* CaMg2WN4 (space group Pmn21): DFT-r2SCAN volume 14.0 Å³ per atom
* Li2MnF4 (space group Pmmn): r2SCAN+U volume 12.2 Å³ per atom
* LiMoRuIn (space group F-43m): r2SCAN+rVV10 volume 14.9 Å³ per atom
* Ti6O9(BO3)N (space group P-6): DFT-r2SCAN volume 10.6 Å³ per atom
* GeSe (space group Cmcm): r2SCAN+D4 volume 26.6 Å³ per atom [measured: GeSe (Pnma): volume 22.91 Å³/atom (diffraction)]
* PbMo6O12 (space group R-3): DFT-r2SCAN volume 12.8 Å³ per atom
* Cu4Zn3Ga (space group R-3m): DFT-r2SCAN volume 12.6 Å³ per atom
* TeO2 (space group Pbca): HSE06+D3 volume 14.3 Å³ per atom [measured: volume 15.36 Å³/atom (diffraction)]
* LiPdSb (space group P63/mmc): DFT-r2SCAN volume 17.8 Å³ per atom
* TaV2C3 (space group P-3m1): DFT-r2SCAN volume 9.7 Å³ per atom
* Ca10V6O25 (space group P-6): r2SCAN+U volume 14.3 Å³ per atom
* Ge4WO11 (space group P-1): DFT-r2SCAN volume 9.8 Å³ per atom
* BiIn2S4 (space group P4/nnc): DFT-r2SCAN volume 28.3 Å³ per atom
* Sc2WO6 (space group P321): r2SCANh volume 11.6 Å³ per atom
* NiHf3S6 (space group R-3): DFT-r2SCAN volume 19.2 Å³ per atom
* Na2InAlTe4 (space group I-4): r2SCAN+rVV10 volume 35.0 Å³ per atom